Calculated properties

r2SCAN run on Al3SbO7 (space group R3m), on the lattice of Al3PO7 finished: electron effective mass = 0.56 electron masses
PBEsol run on CuBSSe (space group Cc), at 12 GPa finished: volume = 14 Å³ per atom
TM run on IrRu7 (space group Fm-3m), +2.25% shear strain between [110] and [001] finished: density of states within about 0.2 eV of the Fermi level = 1.005 states/eV per atom
PBEsol run on Ca4TiN4 (space group P-1) finished: electron effective mass = 0.51 electron masses
CHGNet 0.3.0 (machine-learned potential) run on Fe4NiAl2 (space group R-3m), at 2 GPa finished: volume = 12 Å³ per atom
SevenNet-0 (machine-learned potential) run on Cu3As (space group Pm-3n) finished: volume = 13 Å³ per atom; vs experimental value: Cu3As (P-3c1): volume 13.48 Å³/atom (diffraction)
MACE-MPA-0 (machine-learned potential) run on Zr2FeSi3 (space group P63/mmc) finished: volume = 15 Å³ per atom
r2SCAN run on ZrPdAuIn (space group F-43m) finished: density of states within about 0.2 eV of the Fermi level = 0.418 states/eV per atom, mean Fermi velocity = 6.165 10⁵ m/s, shear modulus (Hill average) = 28.11 GPa, Young's modulus (Hill average) = 79.24 GPa, elastic constant C11 = 155.3 GPa, elastic constant C12 = 140.7 GPa
LDA run on Li3AgLu4S8 (space group P-3m1) finished: theoretical smallest direct gap = 1.017 eV
r2SCAN run on wurtzite LiBr (space group P63mc), at 4.5 GPa finished: hole mass (harmonic mean over directions) = 0.972 m_e
rVV10 run on ZnS (space group Cmcm) (remark: doubtful: the gap is so narrow that the bands may be inverted) finished: hole mass (harmonic mean over directions) = 0.447 m_e; vs experimental value: ZnS (phase not stated): hole mass 0.58 m_e (300 K, zincblende and wurtzite not distinguished)
HSE06 run on Ag3CuSe2 (space group R32), -1% biaxial strain in the (11-20) plane finished: volume = 21 Å³ per atom
PBEsol run on W3MoCu2Al10 (space group P4/mmm), +0.5% biaxial strain in the (001) plane finished: volume = 15 Å³ per atom
HSE06+D3 run on C6Br4O6Ru2 (space group C2/m), at 4 GPa finished: theoretical smallest direct gap = 3.459 eV
GFN1-xTB (tight binding) run on Ag5FCl4 (space group I4/mmm), +1.2% biaxial strain in the (001) plane finished: theoretical smallest direct gap = 1.992 eV
PBEsol run on NbFe2Ni5 (space group I4/mmm) finished: magnetic moment = 0.8 μB per atom
WC run on CsCl-type CoSi (space group Pm-3m), -1.6% uniaxial strain along [001] finished: density of states within about 0.2 eV of the Fermi level = 0.852 states/eV per atom, mean Fermi velocity = 2.548 10⁵ m/s, spin polarisation near the Fermi level = -51.91 %, largest spin moment on one atom = 0.478 μB
HSE06+D3(BJ) run on SnH3BrClF (space group Pnma) finished: formation energy = -0.4 eV per atom
GW (G0W0@PBE) run on ordered Ga0.4In0.6N (space group C2/m) finished: theoretical smallest direct gap = 1.595 eV
HSE06 run on HgPbTe2 (space group P-4m2) finished: theoretical band gap = 0.5 eV
PET-MAD-S 1.6 (machine-learned potential) run on Zn3Sb2 (space group C2/m), +2.4% biaxial strain in the (010) plane finished: volume = 26 Å³ per atom
MACE-MPA-0 (machine-learned potential) run on C15 NpOs2 finished: shear modulus (Hill average) = 44.21 GPa, Young's modulus (Hill average) = 125.5 GPa, Poisson's ratio (Hill average) = 0.419, longitudinal speed of sound in a polycrystal = 4.050 km/s, transverse speed of sound in a polycrystal = 1.515 km/s, elastic Debye temperature = 196.3 K
SevenNet-l3i5 (machine-learned potential) run on BaAl2Mn2O8 (space group P-3) finished: elastic constant C11 = 76.20 GPa, elastic constant C12 = 67.84 GPa, elastic constant C13 = 46.74 GPa, elastic constant C33 = 89.70 GPa, elastic constant C44 = -11.47 GPa
TM run on LuInAl2O6 (space group P4/mmm) finished: density of states within about 0.2 eV of the Fermi level = 0.093 states/eV per atom